{"compound": "(C4H4N2)(C2I2)", "space_group": "P-1, No. 2", "method": "r2SCAN+rVV10", "volume [Å³/atom]": 15.1, "expt.": "volume 15.73 Å³/atom (293 K, diffraction)"}